Computed values

## monoclinic Hg4Te2SSe (space group #8)
DFT-PBEsol results
volume: 30.8 Å³ per atom

## monoclinic RbAuH2S2 (space group #6)
DFT-PBEsol results
energy of formation: -0.37 eV per atom

## TaSn2 (space group Fddd)
DFT-r2SCAN results
density of states within about 0.4 eV of the Fermi level: 0.474 states/eV per atom
shear modulus (Hill average): 54.31 GPa
Young's modulus (Hill average): 140.2 GPa
Poisson's ratio (Hill average): 0.291
longitudinal speed of sound in a polycrystal: 4.215 km/s
transverse speed of sound in a polycrystal: 2.290 km/s

## tetragonal FeCoPd6 (space group #123)
EAM (force field) results
lowest optical phonon at the zone centre (negative if imaginary): 100.2 cm⁻¹

## InGaO3 (space group C2/c)
AM05 results
calculated smallest direct gap: 1.480 eV
observed: InGaO3 (β-Ga2O3 type, C2/m): band gap 3.3 eV (approximate)

## Cs2NiBrCl5 (space group I4mm), +2.4% biaxial strain in the (001) plane
sX-LDA results
mean electron mass: 1.09 electron masses

## Ir3Co4Pt (space group P4mm)
MACE-MPA-0 (machine-learned potential) results
energy of formation: 0.07 eV per atom

## rhombohedral In6WO12 (space group #148)
DFT-r2SCAN results
volume: 12.4 Å³ per atom
observed: volume 12.19 Å³/atom (diffraction)

## trigonal In2GeCl6 (space group #164)
rev-vdW-DF2 results
volume: 25.8 Å³ per atom

## alpha-cristobalite GeO2 (space group P41212), +1.2% shear strain between [100] and [001]
DFT-HSE06 results
calculated smallest direct gap: 5.549 eV
hole mass (harmonic mean over directions): 2.829 m_e
energy relative to the unstrained cell: 0.329 meV/atom
shear stress: 0.576 GPa
observed: unstrained GeO2 (rutile, P42/mnm): band gap 4.68 eV (10 K, optical absorption)

## tetragonal NbFeBC (space group #129)
GAM results
remark: doubtful
volume: 9.7 Å³ per atom

## monoclinic CoAuInSb (space group #10), Pm atomic arrangement with 67% mixed pairs
PBEsol+DMFT results
largest lasting moment of a d shell in the paramagnet: 0.255 μB
largest instantaneous moment of a d shell: 1.428 μB
mass enhancement of the quasiparticles: 1.403

## cubic Mg2GeS4 (space group #227)
DFT-PBEsol results
remark: without LO-TO splitting
top optical phonon: 388 cm⁻¹

## monoclinic C (space group #12), under uniaxial strain of +0.5% in the [100] direction
mBJ results
calculated band gap: 4.60 eV
observed: unstrained C (diamond): band gap 5.5 eV (indirect, CVD diamond, EELS)

## tetragonal Sc3Ga (space group #139)
rMS-RPBEl results
calculated band gap: 0.00 eV

## Mn3Co4Pb (space group P4/mmm)
PBEsol+DMFT results
largest lasting moment of a d shell in the paramagnet: 3.546 μB
largest instantaneous moment of a d shell: 3.699 μB

## Ge4Se3Te (space group Pm), -1.6% uniaxial strain along [010]
DD-r²SCANH results
calculated band gap: 0.98 eV

## Ca2CdPSb (space group Cmc21), +0.5% uniaxial strain along [100]
DFT-r2SCAN results
remark: doubtful
mean electron mass: 0.21 electron masses

## CoPtNi2 (space group I-4m2)
DFT-HSE06 results
largest spin moment on one atom: 2.255 μB

## monoclinic Hf2SiGe3 (space group #5)
PET-OMAD-S (machine-learned potential) results
remark: without LO-TO splitting
top optical phonon: 309 cm⁻¹

## monoclinic InGaAl8As4P6 (space group #6), (001) in-plane biaxial strain of -1.5%
DFT-HSE06 results
longest distance from Al to its first shell of neighbours: 2.462 Å
strain normal to the (001) plane: 0.793 %

## A15 Nb3Ge, (111) in-plane biaxial strain of -0.5%
SG4 results
remark: doubtful: the cells may differ in a second way, such as a distortion that only some of them made, so their differences needn't come from the stated change
density of states within about 0.2 eV of the Fermi level: 1.360 states/eV per atom

## monoclinic Mg2BeCd2HgTe6 (space group #6)
DFT-PBEsol results
volume: 31.7 Å³ per atom

## monoclinic Co2Pd3Ni (space group #12)
DFT-r2SCAN results
net moment: 0.99 μB per atom

## monoclinic Mg2HfZrN4 (space group #10), (001) in-plane biaxial strain of +1%
DFT-PBEsol results
calculated band gap: 1.00 eV

## tetragonal WNi7 (space group #139)
EAM (force field) results
bulk modulus: 196 GPa

## trigonal Sn5C3Ge2 (space group #156)
DFT-PBEsol results
volume: 20.4 Å³ per atom

## MoCoGe (space group Pnma), at 4 GPa
optB88-vdW results
calculated band gap: 0.00 eV

## orthorhombic C7BrF4N (space group #33), pressure: 2 GPa
r²SCAN+D3(BJ)+SOC results
volume: 12.4 Å³ per atom
observed: C7BrF4N (Pna21) at ambient pressure: volume 14.34 Å³/atom (180 K, diffraction)

## PbZn4S2Te3 (space group Cm), on the lattice of CdZn4S2Te3
DFT-HSE06 results
mean distance to the nearest neighbour: 2.444 Å
mean distance from the Pb site to its 4 nearest neighbours: 2.916 Å

## tetragonal FeIr3Ga2 (space group #123), (110) in-plane biaxial strain of -1%
DFT-PBEsol results
lattice constant a: 2.995 Å
lattice constant c: 8.952 Å
density: 15.97 g/cm³
mean distance to the nearest neighbour: 2.563 Å
shortest distance from Ir to its first shell of neighbours: 2.553 Å
longest distance from Ir to its first shell of neighbours: 2.627 Å

## tetragonal Ti2FeCo9 (space group #123)
EAM (force field) results
elastic constant C44: 96.09 GPa
Poisson's ratio (Hill average): 0.350
longitudinal speed of sound in a polycrystal: 5.445 km/s
transverse speed of sound in a polycrystal: 2.616 km/s
elastic Debye temperature: 380.9 K